Computed values

We ran HSE06 on NaAgBi$_{2}$S$_{4}$ in Cmc2$_{1}$ and found that its calculated direct gap E$_{g}$^dir is 1.76 eV.
When YAuO$_{2}$ in P6$_{3}$/mmc is calculated with r2SCANh, the calculated direct gap E$_{g}$^dir is 3.66 eV, the density is 8.04 g/cm³ and the E$_{compound}$ − E$_{competing}$ phases is 48 meV per atom.
We ran HSE06 on t-barium tetrafluorostannate and found that its calculated direct gap E$_{g}$^dir is 4.51 eV.
When hafnium selenite in C2/m is calculated with HSE06, the calculated direct gap E$_{g}$^dir is 5.31 eV.
When Cs$_{3}$BeHBr$_{4}$ in C2/m is calculated with HSE06+D3, the calculated direct gap E$_{g}$^dir is 5.91 eV and the density is 3.93 g/cm³.
When ordered CoI$_{0.5}$Br$_{2.5}$ in P4$_{1}$2$_{1}$2 is calculated with HSE06, the calculated direct gap E$_{g}$^dir is 2.41 eV and the calculated band gap including spin-orbit coupling is 2.22 eV.
When Ca2InTaO6 in I4/m is calculated with HSE06, the calculated direct gap E$_{g}$^dir is 5.72 eV.
When CrOCl (Pmmn) is measured, the band gap is 2.8 eV. We ran r²SCAN on chromium(III) oxychloride in Pmmn and found that its calculated direct gap E$_{g}$^dir is 1.72 eV.
When CsYCdSe3 (Cmcm) is measured, the optical gap is 2.54 eV (for light along the 11.1 Å axis, at an unstated temperature, by optical absorption, on a single crystal). When CsYCdSe$_{3}$ in R3m is calculated with HSE06, the calculated direct gap E$_{g}$^dir is 2.60 eV.
When beta-silver cadmium iodide in I-42m is calculated with HSE06, the calculated direct gap E$_{g}$^dir is 2.83 eV.
When Ag2SrO2 in I41/amd is calculated with HSE06, the calculated direct gap E$_{g}$^dir is 2.66 eV.
We ran HSE06 on Cs$_{2}$BiClF$_{4}$ in P4/mmm and found that its calculated direct gap E$_{g}$^dir is 4.59 eV.
We ran r2SCAN+D4 on C$_{2}$N$_{3}$Br$_{3}$ in P2$_{1}$ and found that its calculated direct gap E$_{g}$^dir is 3.37 eV.
When Ca$_{3}$Ta$_{2}$Mo$_{2}$O$_{12}$ in Pm is calculated with r2SCAN+U, the calculated direct gap E$_{g}$^dir is 1.16 eV.
We ran r2SCAN+U on CsMn$_{2}$F$_{6}$ in Imma and found that its calculated direct gap E$_{g}$^dir is 0.25 eV.
We ran r2SCANh on SrAgSF in P4/nmm and found that its calculated direct gap E$_{g}$^dir is 2.33 eV, its density is 5.44 g/cm³ and its E$_{compound}$ − E$_{competing}$ phases is -14 meV per atom.
We ran PBE on GdCrS3 in Pnma and found that its calculated direct gap E$_{g}$^dir is 0.47 eV.
We ran HSE06 on MgH2 in I41/amd and found that its calculated direct gap E$_{g}$^dir is 5.79 eV.
When CsTbS$_{2}$ in R-3m is calculated with HSE06 (remark: 4f levels left out), the calculated direct gap E$_{g}$^dir is 3.51 eV.
When Cd2P2O7 in C2/m is calculated with r2SCAN+U, the calculated direct gap E$_{g}$^dir is 4.30 eV.
We ran HSE06 on BaSeS in P2$_{1}$3 and found that its calculated direct gap E$_{g}$^dir is 2.99 eV.
We ran HSE06 on CdFeO3 in R-3 and found that its calculated direct gap E$_{g}$^dir is 1.82 eV and its density is 6.83 g/cm³.
When CsOH·2H$_{2}$O in I4mm is calculated with r2SCAN+rVV10, the calculated direct gap E$_{g}$^dir is 5.67 eV.
When KAtF4 in I4/mcm is calculated with PBE0, the calculated direct gap E$_{g}$^dir is 4.89 eV, the density is 4.41 g/cm³ and the E$_{compound}$ − E$_{competing}$ phases is 36 meV per atom.